Calculated properties

yttrium iron carbide Y2FeC4 in Ibam, orthorhombic; DFT-r2SCAN; Y a-axis RMS displacement at 298 K 0.070 angstrom; r.m.s. amplitude of vibration of yttrium parallel to the b axis at 298 K 0.073 angstrom; root mean square atomic displacement (Y, ∥ c, 298 K) 0.063 angstrom; Fe a-axis RMS displacement at 298 K 0.057 angstrom; r.m.s. amplitude of vibration of iron parallel to the b axis at 298 K 0.082 angstrom; root mean square atomic displacement (Fe, ∥ c, 298 K) 0.060 angstrom
Mg3(BO3)(OH)3 in P63/m; DFT-r2SCAN; volume 8.5 Å^3/atom; vs expt.: volume = 8.27 Å³/atom (diffraction)
scandium titanium nitride Sc5Ti3N8 in R-3m, rhombohedral; DFT-r2SCAN; mean linear CTE at room temperature 7.6 ×10⁻⁶ K⁻¹; mean coefficient of linear thermal expansion from 300 to 1000 K 9.2 ×10⁻⁶ K⁻¹; mean linear CTE at room temperature (full QHA) 7.9 ×10⁻⁶ K⁻¹; electronic contribution to the thermal expansion coefficient 0.1 ×10⁻⁶ K⁻¹; Grüneisen parameter γ at room temperature 1.82; isochoric temperature derivative of pressure at room temperature 5.4 MPa/K
tantalum arsenide Ta5As4 in I4/m, tetragonal; DFT-r2SCAN; ρ(300 K) 48.0 μΩ·cm
RbCr3S3 in P63/m, at 300 K; DFT-r2SCAN; 3rd-order/2nd-order force ratio in percent for thermal displacements with classical statistics 20; % of heat-carrying phonon scattering from 4ph processes 16; wave-like tunneling share of κ_L in percent 3
CuMgP2O7 in P-1, triclinic; DFT-r2SCAN; net magnetic moment μ 0.00 Bohr magnetons per atom
Ag2CdGeS4 in Pna2_1, orthorhombic; r2SCAN + SOC (remark: The undoped crystal's own electrons and holes change the coefficient by 10 μV/K or more up to 10¹⁸ per cm³ at 900 K, and the second set's often at heavier doping and lower temperature too. Those values hang on the gap, and on giving electrons and holes the same relaxation time. r2SCAN usually makes a gap too narrow. HSE06 gives these bands a gap of 2.00 eV); Seebeck coefficient α at 900 K without doping -629 uV/K
YAlSe3 in Pm; r2SCAN+rVV10 and r2SCAN; elastic stiffness C44 19.6 GPa; elastic stiffness C55 13.4 GPa; elastic stiffness C66 12.2 GPa; elastic stiffness C15 4.2 GPa; elastic stiffness C25 -0.1 GPa; elastic stiffness C35 4.4 GPa
strontium calcium zinc antimonide SrCaZnSb2 in Cmc2_1, orthorhombic, at T = 300 K; r2SCAN+rVV10; median phonon mean free path for heat conduction 15 nm; median v_g (heat carriers) 1.8 km s⁻¹; median lifetime of heat-carrying phonons 8.3 ps
RuSi2 in Cmce; r2SCAN + SOC (remark: The undoped crystal's own electrons and holes change the coefficient by 10 μV/K or more up to 10¹⁸ per cm³ at 900 K, and the second set's often at heavier doping and lower temperature too. Those values hang on the gap, and on giving electrons and holes the same relaxation time. HSE06 gives these bands a gap of 1.13 eV); undoped conductivity σ along lattice vector a divided by scattering time τ at 600 K 0.0037 ×10¹⁸ per Ω m s; undoped conductivity σ along lattice vector a divided by scattering time τ at 900 K 0.086 ×10¹⁸ per Ω m s; undoped conductivity σ along lattice vector b divided by scattering time τ at 600 K 0.0033 ×10¹⁸ per Ω m s; undoped conductivity σ along lattice vector b divided by scattering time τ at 900 K 0.086 ×10¹⁸ per Ω m s; c-axis electrical conductivity per relaxation time σ/τ of the undoped material at 600 K 0.0029 ×10¹⁸ per Ω m s; c-axis electrical conductivity per relaxation time σ/τ of the undoped material at 900 K 0.071 ×10¹⁸ per Ω m s
delta-yttrium(III) sulfide in P2_1/m, monoclinic; r2SCAN + SOC; intrinsic electrical conductivity in the most conductive direction divided by the relaxation time at 900 K 7.3e-05 ×10¹⁸ per Ω m s; second-largest eigenvalue of the σ/τ tensor at zero doping and 900 K 2.1e-05 ×10¹⁸ per Ω m s; electrical conductivity divided by relaxation time (undoped, third-best conducting axis, 900 K) 7.3e-06 ×10¹⁸ per Ω m s
Mn4P6ON12 in I-43m, cubic; r2SCAN and HSE06; centre of the most intense infrared absorption band 1027 cm⁻¹; absolute infrared intensity of the most intense band 13045 km/mol; total intensity of the IR-active modes 27424 km/mol; highest polar longitudinal optical phonon frequency 1157 cm⁻¹
cesium cadmium hydride Cs3CdH5 in I4/mcm, tetragonal, p-type transport; r2SCAN + SOC; thermopower S with 1e+18 carriers/cm³ at room temperature 476 uV/K; thermopower S with 1e+19 carriers/cm³ at room temperature 281 uV/K; thermopower S with 1e+20 carriers/cm³ at room temperature 113 uV/K; thermopower S with 1e+21 carriers/cm³ at room temperature 34 uV/K
monoclinic BaBiO3 in C2/m, electrons; HSE06 + SOC; thermopower S with 1e+18 carriers/cm³ at room temperature -355 uV/K; thermopower S with 1e+19 carriers/cm³ at room temperature -180 uV/K; thermopower S with 1e+20 carriers/cm³ at room temperature -66 uV/K
Ti2GeO6 in P4_2/mnm, tetragonal; DFT-r2SCAN (remark: has imaginary modes); minimum phonon frequency (negative if imaginary) -46 cm⁻¹; phonon cutoff frequency 817 cm⁻¹
LiFeAs2O7 in C2, monoclinic; r2SCAN+U; phonon free energy at 50 K 75 meV per atom; phonon free energy at 100 K 73 meV per atom; phonon free energy at 200 K 64 meV per atom; phonon free energy at 298 K 48 meV per atom; phonon free energy at 600 K -36 meV per atom; phonon free energy at 1000 K -201 meV per atom